{"formula": "hexagonal gadolinium oxide", "sg": "P3̄m1", "case": "+2.25% shear strain between [1-100] and [0001]", "xc": "DD-r²SCANH", "remark": "doubtful: the k-points may have missed a band edge, or a crossing of bands", "calculated bandgap [eV]": 6.05, "observed": "unstrained Gd2O3 (Ia-3): band gap 5.3 eV (approximate)"}
{"formula": "ordered Sc₀.₅In₀.₅YN₂", "sg": "Cm", "xc": "PBE0", "calculated bandgap [eV]": 2.70}
{"formula": "CuGa₂PSe₂", "sg": "I4̄m2", "xc": "HSE06", "calculated bandgap [eV]": 1.28}
{"formula": "hexagonal boron nitride", "case": "at 8 GPa", "xc": "MS-B86bl", "calculated bandgap [eV]": 4.45, "observed": "BN (hexagonal, P63/mmc) at ambient pressure: band gap 5.8 eV (298 K)"}
{"formula": "Na₄Br₂IClF₄", "sg": "Amm2", "xc": "DD-PBE0", "calculated bandgap [eV]": 4.99}
{"formula": "Ti₂CuPd₅", "sg": "I4/mmm", "case": "-2.4% biaxial strain in the (001) plane", "xc": "r2SCAN", "calculated bandgap [eV]": 0.00}
{"formula": "Sc₂TiSe₄", "sg": "Cmmm", "xc": "HISS", "calculated bandgap [eV]": 0.00}
{"formula": "LaBS3", "sg": "C2/m", "xc": "evGW0@r²SCAN", "calculated bandgap [eV]": 3.73, "observed": "LaBS3 (Pna21): band gap 3.18 eV"}
{"formula": "Pt₂B", "sg": "P6₃/mmc", "case": "+2.25% biaxial strain in the (0001) plane", "xc": "HSE06", "calculated bandgap [eV]": 0.00}
{"formula": "GaAl₅Sb₆", "sg": "C222", "xc": "HSE06", "calculated bandgap [eV]": 1.54}
{"formula": "ordered Mg₀.₅Hg₀.₅Se₀.₅Te₀.₅", "sg": "R3m", "xc": "r²SCAN+SOC", "calculated bandgap [eV]": 0.43}
{"formula": "HP3-silicon disulfide", "case": "+1.6% biaxial strain in the (110) plane", "xc": "SOGGA11", "calculated bandgap [eV]": 3.38}
{"formula": "SrCa₂Ga₄", "sg": "Immm", "case": "+2.4% biaxial strain in the (001) plane", "xc": "PBEsol", "calculated bandgap [eV]": 0.00}
{"formula": "TiPd₂Cd", "sg": "P4/mmm", "xc": "HISS", "calculated bandgap [eV]": 0.00}
{"formula": "Na2Bi2O2SSe", "sg": "P4mm", "xc": "BLYP", "calculated bandgap [eV]": 0.78}
{"formula": "germanium disulfide (GeS₂)", "sg": "Fdd2", "case": "-0.8% uniaxial strain along [010]", "xc": "HSE12s", "calculated bandgap [eV]": 3.64, "observed": "unstrained GeS2 (amorphous, glass): optical gap 3.2 eV (approximate)"}
{"formula": "ordered Mg₀.₇₅Zn₀.₂₅O", "sg": "P3m1", "case": "+1.5% biaxial strain in the (0001) plane", "xc": "LAK", "calculated bandgap [eV]": 2.85}
{"formula": "GaAl6Sb4As3", "sg": "R3m", "xc": "HSE06", "calculated bandgap [eV]": 0.95}
{"formula": "SnSi3", "sg": "R3m", "case": "+1.6% biaxial strain in the (0001) plane", "xc": "PBEsol", "calculated bandgap [eV]": 0.18}
{"formula": "CsRbAsBr₅", "sg": "Imm2", "xc": "SCAN+rVV10", "calculated bandgap [eV]": 2.68}
{"formula": "ordered Ba₀.₅Ca₀.₅AgAs₀.₅P₀.₅", "sg": "C2/m", "xc": "M05-2X", "calculated bandgap [eV]": 2.58}
{"formula": "SrAg2Zn", "sg": "R-3m", "xc": "HSE06", "calculated bandgap [eV]": 0.00}
{"formula": "B₅Bi₂As₂Sb", "sg": "R3m", "case": "+1% biaxial strain in the (0001) plane", "xc": "HSE06", "calculated bandgap [eV]": 0.96}
{"formula": "WHfS₄", "sg": "P6̄m2", "case": "on the lattice of WMoS4", "xc": "HSE06+D3(BJ)", "calculated bandgap [eV]": 0.00}